DFT results

| crystal | symmetry | system | method | remark | result | experiment |
|---|---|---|---|---|---|---|
| Sc3InAlN5 | R3m | +3% biaxial strain in the (0001) plane, other dimensions held | optB88-vdW | - | calculated lowest direct band-gap energy E_dir 1.540 eV | - |
| CaCuOSe | Pmmm | on the lattice of CaCuOS | PBE+D4 | doubtful | near-Fermi-level density of states (DOS, window half-width ≈ 0.2 eV) 0.245 states/eV per atom | - |
| LaSn3 | Pm-3m | on the lattice of LaPb3 | PET-OMat-S (machine-learned potential) | - | polycrystalline P-wave velocity 3.053 km s⁻¹; speed of sound (shear waves, polycrystal) 1.739 km s⁻¹; Debye temperature from elastic wave velocities 183.4 K | unstrained LaSn3 (Pm-3m): Debye temperature 205 K (calorimetric, experimental value quoted from Bucher et al.) |
| CuZr2 | I4/mmm | - | DFT (PBE) | - | mean atomic volume 19.4 Å3/atom | volume 19.33 Å³/atom (diffraction) |
| monoclinic Nb3TiSe8 | C2/m | - | SevenNet-l3i5 (machine-learned potential) | without LO-TO splitting | highest-frequency Γ mode without LO–TO splitting 260 cm⁻¹ | - |
| orthorhombic BaCaTi2O6 | Imm2 | biaxially strained by +2% in the (100) plane | rigid-ion Morse (force field) | doubtful | mean atomic volume 12.5 Å3/atom | - |
| NiAs-type PtSn | P63/mmc | - | DFT (PBEsol) | - | near-Fermi-level density of states (DOS, window half-width ≈ 0.2 eV) 0.366 states/eV per atom; mean magnitude of the group velocity on the Fermi surface 9.672 10⁵ m/s; Drude plasma energy ħω_p averaged over directions 7.285 eV; ħω_p,ab 7.941 eV; c-axis Drude plasma frequency 5.751 eV; product of resistivity and electron mean free path, averaged over directions 10.14 10⁻¹⁶ Ω m² | - |
| trigonal In2AlP2As | P3m1 | - | DFT (PBEsol) | - | bulk modulus B 68 GPa | - |
| monoclinic Si3C2Ge | Cm | - | PET-MAD-S 1.6 (machine-learned potential) | - | lowest zone-centre optic mode frequency (negative when imaginary) 92.41 cm⁻¹ | - |
| hexagonal AuAgSn2 | P-6m2 | - | PET-OMat-S (machine-learned potential) | - | lowest zone-centre optic mode frequency (negative when imaginary) 35.97 cm⁻¹ | - |
| monoclinic InAlO3 | Cm | with the lattice vectors of ScAlO3 | DFT (r2SCAN) | - | calculated bandgap energy 2.37 eV | - |
| tetragonal SrNiSnH | P4/nmm | - | PET-OMat-S (machine-learned potential) | - | mean atomic volume 19.9 Å3/atom | - |
| ZrSi3C4 | P3m1 | - | DFT (PBE) | - | calculated bandgap energy 0.52 eV | - |
| rhombohedral MgZnGaAl3O8 | R3m | biaxially strained by +1.6% in the (0001) plane | DFT (PBEsol) | - | directionally averaged hole effective mass (harmonic mean) 2.005 m_e; E_strain 5.775 meV/atom; mean biaxial stress (tension positive) 6.130 GPa | - |
| InGa2AlTe4 | P3m1 | - | PET-OMat-S+D3(BJ) (machine-learned potential) | - | enthalpy of formation -0.29 eV atom⁻¹ | - |
| monoclinic AuCu2Sn3 | Cm | +1.5% (001) biaxial strain, out-of-plane dimension fixed | r2SCAN+D3(BJ) | - | near-Fermi-level density of states (DOS, window half-width ≈ 0.4 eV) 0.348 states/eV per atom; E_strain 5.392 meV/atom; mean biaxial stress (tension positive) 2.861 GPa | - |